First-principles data

Crystal, Symmetry, Case, Functional, Remark, Result, measured
orthorhombic AgGaS₂, "Pmn2₁, no. 31", -, hybrid DFT (HSE06), -, volume 22.1 Å³/atom, AgGaS2 (I-42d): volume 21.30 Å³/atom (diffraction)
orthorhombic Se, "Cmcm, no. 63", "(001)-oriented surface, thickness t = 11.3 Å", PBEsol+D3(BJ), doubtful, density of states within about 0.2 eV of the Fermi level 0.339 states/eV per atom, -
tetragonal Sr₂AgCu₃P₄, "P-4m2, no. 115", "neutral copper vacancy (V_Cu) (5-fold site), 30-site supercell, all Δμ = 0 relative to the elemental phases", DFT-LDA, doubtful: it includes the strain energy of another functional's geometry, formation energy 1.25 eV, -
face-centered cubic Pt, -, "(311)-oriented surface, thickness t = 4.7 Å", DFT (PBEsol), -, work function 5.84 eV, Pt (Fm-3m): work function 5.7 eV (approximate value)
monoclinic HfSTe, "P2/m, no. 10", "free-standing 2D crystal, 1L", r²SCAN+rVV10, -, cleavage energy 0.31 J/m2, -
hexagonal MnCoGe, "P6₃/mmc, no. 194", "(10-10)-oriented surface, thickness t = 3.5 Å", DFT (PBEsol), -, magnetic moment 1.35 μB/atom, -
orthorhombic La₂OS₂, "Cmc2₁, no. 36", -, DFT (r2SCAN), -, volume 23.2 Å³/atom, -
tetragonal Y₂Sc₃In₃N₈, "P-4m2, no. 115", "oxygen on the nitrogen site (O_N) (next to 2 In, 2 Sc and 2 Y), 1/16 substitution", hybrid DFT (HSE06), -, calculated widest gap near the Fermi level 0.942 eV; calculated gap between filled and empty levels 0.000 eV, -
cinnabar CdTe, P3121, "P substituting for Cd, 1 in 12", DFT (PBEsol), doubtful, net spin moment of the cell 0.333 μB; largest spin moment on one atom 0.106 μB, -
tetragonal Mg₃ScNi₄, "P4/mmm, no. 123", -, DFT-LDA, "doubtful: the average over energy may be far from the value at the Fermi level itself, and can even change the other way", density of states within about 0.4 eV of the Fermi level 0.535 states/eV per atom, -
thortveitite-type Sc2Ge2O7, C2/m, "Co substituting for Ge, 1 in 8", r²SCAN+rVV10, -, net spin moment of the cell 5 μB; largest spin moment on one atom 3.092 μB, -
monoclinic Ba₂AgCu, "P2₁/m, no. 11", "(010)-oriented surface, thickness t = 9.3 Å", DFT (r2SCAN), -, work function 2.47 eV, -
orthorhombic AuAg₅In₂, "Pbam, no. 55", "cadmium on the silver site (Cd_Ag) (site 3 of 3), 1/20 substitution", MS-B86bl, -, density of states within about 0.4 eV of the Fermi level 0.280 states/eV per atom, -
Zn2GaNO2, Cmc21, "(100) surface, 14.4 Å film", hybrid DFT (HSE06), -, electron affinity 3.51 eV, -
tetragonal Hf₄CN₃, "P4/mmm, no. 123", "(110)-oriented surface, thickness t = 11.3 Å", hybrid DFT (HSE06), -, calculated band gap 0.00 eV, -
monoclinic Mg₃CdZn₂Se₆, "Cm, no. 8", -, TASK, -, calculated widest gap near the Fermi level 3.111 eV; calculated gap between filled and empty levels 3.111 eV, -
orthorhombic CaSn₂Bi₂, "Cmcm, no. 63", -, PET-MAD-S 1.6 (machine-learned potential), doubtful: it relaxed to a cell whose proportions differ from the given one's by over 8%, volume 29.7 Å³/atom, -
orthorhombic Ca₄AuSnN₂, "Amm2, no. 38", "(010)-oriented surface, thickness t = 3.5 Å", hybrid DFT (HSE06), "doubtful: the cells may differ in a second way, such as a distortion that only some of them made, so their differences needn't come from the stated change", density of states within about 0.2 eV of the Fermi level 0.272 states/eV per atom, -
CrRu3, Imm2, "(100) surface, 6.7 Å film", DFT (r2SCAN), "doubtful: the cells may be in different spin or electronic states, so their differences needn't come from the stated change", surface energy 2.85 J/m2, -
monoclinic PbSnSeTe, "P2/m, no. 10", "sulfur on the tellurium site (S_Te) (next to 2 Pb and 4 Sn), x_S = 25%", DFT (r2SCAN), -, lattice constant a 7.604 Å; lattice constant b 4.399 Å; lattice constant c 7.612 Å; mean distance from the doped site to its 6 nearest neighbours 3.068 Å; change in volume per atom -2.864 %, -
monoclinic Tl₂CuAsO₄, "P2₁, no. 4", "antimony on the arsenic site (Sb_As), 1/4 substitution", evGW0@r²SCAN, -, calculated widest gap near the Fermi level 3.318 eV; calculated gap between filled and empty levels 3.318 eV, -
rhombohedral Ru₂RhCoAl₄, "R3m, no. 160", "(11-20)-oriented surface, thickness t = 8.3 Å", DFT (PBEsol), -, density of states within about 0.2 eV of the Fermi level 0.821 states/eV per atom, -
monoclinic KLi₂ScSb₂, "C2/m, no. 12", -, DFT (PBEsol), doubtful: the gap is so narrow that the bands may be inverted, hole mass (harmonic mean over directions) 0.310 m_e, -
orthorhombic WRuO₄, "Cmmm, no. 65", "neutral ruthenium antisite on the tungsten site (Ru_W), 24-atom simulation cell", DFT-LDA, -, density of states within about 0.4 eV of the Fermi level 0.498 states/eV per atom, -
trigonal TiMo₃S₄Se₄, "P3m1, no. 156", -, PBEsol+DMFT, -, largest lasting moment of a d shell in the paramagnet 0.016 μB; largest instantaneous moment of a d shell 1.747 μB, -
ZrPdGe, Pnma, "Al substituting for Ge, 1 in 8", DFT (PBEsol), -, calculated gap between filled and empty levels 0.000 eV, -
tetragonal TaPt₄, "I4/m, no. 87", -, DFT (PBEsol), -, density of states within about 0.4 eV of the Fermi level 0.972 states/eV per atom; shear modulus (Hill average) 106.1 GPa; Young's modulus (Hill average) 283.4 GPa; elastic constant C11 410.8 GPa; elastic constant C12 210.6 GPa; elastic constant C13 237.4 GPa, -
trigonal Ga₃BN₃P, "P3m1, no. 156", -, HISS, -, calculated band gap 1.97 eV, -
Nb₂CSSe, -, "neutral niobium vacancy (V_Nb) (6-fold site) in a sheet, 35-site supercell, all Δμ = 0 relative to the elemental phases", r²SCAN+rVV10+SOC, -, formation energy 6.07 eV, -
TaMo2C, -, "(11-20) film, about 8 Å thick (on the ordered crystal's own axes), with Cr for the outermost Mo", DFT (r2SCAN), doubtful: this method may have relaxed the cell to another structure than the given one, magnetic moment 0.60 μB/atom, -
orthorhombic Zr₃Ga₅, "Cmcm, no. 63", "(110)-oriented surface, thickness t = 11.0 Å", DFT (PBEsol), -, work function 4.25 eV, -
rhombohedral Ba₂LaRuO₆, "R-3, no. 148", "selenium on the ruthenium site (Se_Ru), 1/4 substitution", PBEsol+DMFT, "not the ground state; doubtful: the run may have ended in a false, metastable or unconverged electronic or spin state", largest lasting moment of a d shell in the paramagnet 2.176 μB; largest instantaneous moment of a d shell 2.495 μB, -